Computed values

[DFT (r2SCAN)] wurtzite aluminum monophosphide (P6₃mc): volume = 20.5 Å³/atom
[DFT (PBE)] thortveitite-type indium pyrosilicate, (100) biaxial strain, ε = +2.25%: electron effective mass = 0.34 m_e
[HSE06@PBE] HfO₉Sr₃Zr₂ (P4/mmm): calculated band gap = 5.28 eV
[DFT (LDA)] α-argentic fluoride (Pbca), -3% strain applied along the [100] axis: volume = 13.0 Å³/atom [experiment: unstrained AgF2 (Pbca): volume = 13.59 Å³/atom (diffraction)]
[MACE-MPA-0 (machine-learned potential)] B₄Co₂FeNi (Pm), -4.5% biaxial (100) strain at constant perpendicular cell length: energy relative to the unstrained cell = 66.02 meV/atom, mean in-plane stress, positive in tension = -33.68 GPa
[DFT (PBE)] Mg₃Se₄Zn (Cmmm): formation energy = -1.00 eV/atom
[DFT (PBE)] As₂NiTi₅ (I4/mcm): magnetic moment = 0.00 μB/atom
[LDA (VWN)] Co₂NbNi (P4/mmm), at the lattice parameters of NbRhCo₂: calculated band gap = 0.00 eV
[mBJ] Pb₂ZrTiO₆ (lead zirconate titanate 50/50) (Pmm2) (remark: doubtful): hole mass (harmonic mean over directions) = 0.624 m_e
[DFT (PBEsol)] Nb2TiMoO8 (Cm) (remark: not the ground state): mean distance from the Mo site to its 6 nearest neighbours = 2.029 Å
[PET-OMat-S (machine-learned potential)] Al₂BiO₆V (R3): volume = 10.6 Å³/atom
[HSE06@PBE] WMoSe3Te (P3m1), -4.5% uniaxial strain along [1-100]: calculated smallest direct gap = 1.462 eV
[GFN1-xTB (tight binding)] ZrSi5C4Ge2 (Pmm2) (remark: doubtful: it relaxed to a cell whose proportions differ from the given one's by over 8%): lowest optical phonon at the zone centre (negative if imaginary) = 56.10 cm⁻¹
[HSE06@PBE] Al₃SSe₂, two-dimensional (2D) nanosheet: calculated smallest direct gap = 2.775 eV
[rigid-ion Morse (force field)] Ruddlesden-Popper distrontium stannate (I4/mmm), (001) biaxial strain, ε = -1.5%: energy relative to the unstrained cell = 5.142 meV/atom, mean in-plane stress, positive in tension = -3.789 GPa
[DFT (LDA)] C₆Si₅Sn (C2): volume = 11.0 Å³/atom
[DFT (PBE)] PdAg3 (I4/mmm): lattice constant a = 4.121 Å, lattice constant c = 8.057 Å, density = 10.44 g/cm³, mean distance to the nearest neighbour = 2.881 Å, shortest distance from Ag to its first shell of neighbours = 2.881 Å, longest distance from Ag to its first shell of neighbours = 2.914 Å
[DFT (PBE)] Mn (Im-3m) (remark: not the ground state; doubtful): shear modulus (Hill average) = 57.60 GPa, Young's modulus (Hill average) = 160.5 GPa, Poisson's ratio (Hill average) = 0.393 [experiment: Mn (A12, I-43m): Young's modulus = 196.13 GPa; Mn (I-43m): Poisson's ratio = 0.24 (polycrystal, derived from measured elastic moduli); Mn (α, cubic, I-43m): shear modulus = 78 GPa]
[PET-OMAD-S (machine-learned potential)] CsCl-type silver monobromide (Pm-3m): volume = 21.3 Å³/atom [experiment: AgBr (Fm-3m): volume = 24.07 Å³/atom (diffraction)]
[DFT (PBEsol)] AgIn (P-3m1): calculated band gap = 0.00 eV
[optB88-vdW] SiO₂ (silicon(IV) oxide) (Pna2₁), +0.8% strain applied along the [001] axis: energy relative to the unstrained cell = 0.189 meV/atom, uniaxial stress, positive in tension = 0.585 GPa
[DFT (PBE)] NiCuAl (I4mm), -2% biaxial strain in the (100) plane: volume = 12.2 Å³/atom
[DFT (PBEsol)] GaAlPAs (R3m): hole mass (harmonic mean over directions) = 0.224 m_e
[r²SCAN+SOC] MoReS₆ (P4/m), external pressure of 2 GPa: density of states within about 0.2 eV of the Fermi level = 0.331 states/eV per atom